First-principles data

Crystal & Symmetry & Case & Functional & Magnetic moment per atom [μB/atom] & experiment \\
\hline
NiPdCoFe & Pmmm & uniaxial strain ε = -1.5% along [010] & PBE & 1.40 & unstrained Fe0.25Co0.25Ni0.25Pd0.25 (alloy, Fm-3m): saturation moment per atom = 1.478 μB (magnetization isotherm at 50 K) \\